Computed values

According to GGA-PBE, LaIr3Al2 in P6/mmm has a theoretical E_gap of 0.00 eV.

According to r²SCAN+rVV10, CrIBr2 in C2/m has a volumetric mass density of 4.82 g/cm³, an energy relative to the most stable decomposition products of 3 meV/atom and an E_coh of 2.97 eV atom⁻¹.

According to r2SCAN meta-GGA, Ce(TeO3)2 in P21/c has a theoretical E_gap of 1.58 eV.

According to r2SCAN meta-GGA, the neutral V_O defect in MoTeO6 in R-3 (O-rich conditions) has a ΔE_f of 1.38 eV.

At the VASP (PBEsol with hybrid band edges) level, lithium-doped SnO with a dopant concentration of 10^15.8 cm⁻³, annealed at 275 °C after growth at 400 °C, an anion share of 1 and a hydrogen partial pressure of 10^−2.5 bar (remark: hydrogen from H2 or its compound with the anion, whichever gives it the lower chemical potential; an upper limit) shows a log10 of the compensating charge concentration in cm⁻³ of 12.

At the HSE06 hybrid DFT level, TlAsO2 in C2/c shows a theoretical lowest direct bandgap of 2.95 eV.

In experiments on BaIBr (Pnma), the band gap is 5.58 eV (measured exciton peak). According to HSE06 hybrid DFT, BaIBr in Pnma has a theoretical lowest direct bandgap of 4.44 eV.

At the GGA-PBE level, the H-Si(O)-O-Si-Cl dimer structure at +1% strain shows a steric and strain contribution to the energy of 0.73 eV per dimer and an ionization energy of 5.35 eV.